Computed values

PET-OMat-S+D3(BJ) (machine-learned potential) gives C8H28F6N2O4V2 (P-1) (at p = 0.5 GPa) a volume of 9 Å³/atom.
PET-OMAD-S (machine-learned potential) gives MgAuSb (F-43m) (under biaxial strain of +2% in the (001) plane) a volume of 23 Å³/atom.
GFN1-xTB (tight binding) gives TaAg8 (I4/mmm) (at 6 GPa) a volume of 18 Å³/atom.
DFT (r2SCAN) predicts that BaCuAsF (P4/nmm) has a volume of 20 Å³/atom.
Experiment gives TiSe2 (P-3m1) a volume of 21.60 Å³/atom (diffraction). PET-MAD-S 1.6 (machine-learned potential) gives TiSe2 (C2/m) a volume of 25 Å³/atom.
rMS-RPBEl gives RuFeP4 (P2/m) (under biaxial strain of +2% in the (001) plane) a volume of 14 Å³/atom.
DFT (PBEsol) predicts that Fe2CoNiB4 (Amm2) (under biaxial strain of -0.5% in the (010) plane) has a volume of 8 Å³/atom.
PET-OMat-S (machine-learned potential) predicts that Zr2TaSb (P4/mmm) has a volume of 21 Å³/atom.
DFT (PBEsol) gives Sc2PdSi2 (C2/m) (-1.2% axial strain in the [001] direction) a volume of 17 Å³/atom.
When Sn (Fd-3m) is measured, the volume is 34.19 Å³/atom (diffraction). PET-OMat-S (machine-learned potential) predicts that α-Sn (Fd-3m) has a volume of 37 Å³/atom.
DFT (r2SCAN) predicts that Co6Al5Ga3 (Pm) (Pm order with 58% unlike pairs) has a volume of 13 Å³/atom.
N12 predicts that Ag5Pd3 (P2/m) has a volume of 16 Å³/atom.
DFT (r2SCAN) gives Ti4RuRh (P4/mmm) a volume of 15 Å³/atom.
DFT (PBEsol) predicts that CoFe6 (R-3m) has a volume of 10 Å³/atom.
hybrid DFT (HSE06) predicts that NaAu3HfTe4 (P-43m) (+2.4% biaxial strain in the (001) plane) has a volume of 32 Å³/atom.
SG4 predicts that In4AlN4As (R3m) has a volume of 16 Å³/atom.